First-principles data

AgCuZn$_{2}$ (space group No. 194) was studied in PET-MAD-S 1.6 (machine-learned potential), where its cell volume per atom equals 14.9 Å³/atom.
SiO2 (space group P1) was studied in HISS, where its cell volume per atom equals 17.0 Å³/atom. Measurements on it find a volume of 14.74 Å³/atom (diffraction).
Within PET-OMat-S (machine-learned potential), CdLi$_{2}$MgN$_{2}$ (space group No. 160) is found to have a cell volume per atom of 11.7 Å³/atom.
GaAl2PSb2 (space group P3m1) was studied in LDA, where its cell volume per atom equals 25.4 Å³/atom.
Within r2SCAN, AlHfZr (space group No. 194) is found to have a cell volume per atom of 20.1 Å³/atom.
Within PBEsol, Cd$_{2}$HgS$_{4}$Zn (space group No. 160) (uniaxial strain ε = +3% along [1$\bar{1}$00]) is found to have a cell volume per atom of 23.6 Å³/atom.
CMgN$_{2}$ (space group No. 194) (uniaxial strain ε = -3.6% along [1$\bar{1}$00]) was studied in SevenNet-l3i5 (machine-learned potential), where its cell volume per atom equals 11.0 Å³/atom.
CoN$_{2}$Ti$_{4}$Zn (space group No. 38) was studied in HISS, where its cell volume per atom equals 11.7 Å³/atom.
Within LAK, Cu$_{2}$NiZn (space group No. 225) is found to have a cell volume per atom of 12.3 Å³/atom. In experiments on Cu2NiZn (P4/mmm), the volume is 12.01 Å³/atom (diffraction).
GeSSc$_{4}$Te$_{6}$ (space group No. 164) was studied in r²SCAN+rVV10, where its cell volume per atom equals 27.8 Å³/atom.
Pb$_{3}$S$_{3}$Se$_{2}$Sn$_{2}$ (space group No. 160) (at a pressure of 2 GPa) was studied in optB88-vdW, where its cell volume per atom equals 27.1 Å³/atom.
Within MACE-MPA-0 (machine-learned potential), HgMg3S2Te2 (space group P3m1) is found to have a cell volume per atom of 29.4 Å³/atom.
Cu$_{2}$HgSeSnTe$_{3}$ (space group No. 8) was studied in SG4, where its cell volume per atom equals 28.0 Å³/atom.
Within r²SCAN+rVV10, Pb2TiNbO6 (space group P4/mmm) is found to have a cell volume per atom of 12.7 Å³/atom.
AgSe$_{2}$Y (space group No. 12) was studied in MACE-MPA-0 (machine-learned potential), where its cell volume per atom equals 27.0 Å³/atom.
theta-NTa ((10$\bar{1}$0) biaxial strain, ε = +1.5%) was studied in HSE06, where its cell volume per atom equals 10.9 Å³/atom. Experiment gives unstrained NTa (P-6m2) a volume of 10.78 Å³/atom (diffraction).
MoW$_{3}$ (space group No. 71) was studied in EAM (force field), where its cell volume per atom equals 15.9 Å³/atom.
Within LDA, NaPRb$_{2}$ (space group No. 194) ((0001) biaxial strain, ε = +0.75%) is found to have a cell volume per atom of 31.1 Å³/atom.
Within r2SCAN, Al$_{3}$GaN$_{4}$ (space group No. 8) is found to have a cell volume per atom of 10.6 Å³/atom.
Within GFN1-xTB (tight binding), InGaN2 (space group P-4m2) (at 20 GPa) is found to have a cell volume per atom of 12.7 Å³/atom.
Within SevenNet-0 (machine-learned potential), O$_{4}$Sc$_{4}$Zr (space group No. 87) is found to have a cell volume per atom of 13.2 Å³/atom.
Rh4IrAl5 (space group P4/mmm) was studied in PET-OMat-S (machine-learned potential), where its cell volume per atom equals 13.5 Å³/atom.
VMo (space group P4/mmm) (3 + 3 superlattice) was studied in HISS, where its cell volume per atom equals 14.1 Å³/atom.
BaO$_{3}$Pb (space group No. 148) was studied in optB88-vdW, where its cell volume per atom equals 17.8 Å³/atom. Experimentally, BaO3Pb (C2/m) has a volume of 15.47 Å³/atom (diffraction).
Within PBEsol, Ra2MgCaSe4 (space group P2/m) is found to have a cell volume per atom of 29.9 Å³/atom.
Ca$_{2}$InPd$_{3}$ (space group No. 166) was studied in HSE06, where its cell volume per atom equals 20.6 Å³/atom.
Within r2SCAN, Ba2CdH6 (space group P-3m1) is found to have a cell volume per atom of 14.6 Å³/atom.
Within PBEsol, AlAs$_{2}$Ga (space group No. 156) is found to have a cell volume per atom of 22.8 Å³/atom.
Within EAM (force field), TaW$_{4}$ (space group No. 166) ((11$\bar{2}$0) biaxial strain, ε = -1%) is found to have a cell volume per atom of 16.0 Å³/atom.
Within HSE06, Al$_{2}$LuSi$_{2}$ (space group No. 164) is found to have a cell volume per atom of 19.4 Å³/atom.
Mg4STe3 (space group Amm2) was studied in HSE06, where its cell volume per atom equals 30.6 Å³/atom.
CdHfTa (space group No. 129) was studied in MACE-MPA-0 (machine-learned potential) (remark: doubtful: it relaxed to a cell whose proportions differ from the given one's by over 8%), where its cell volume per atom equals 20.8 Å³/atom.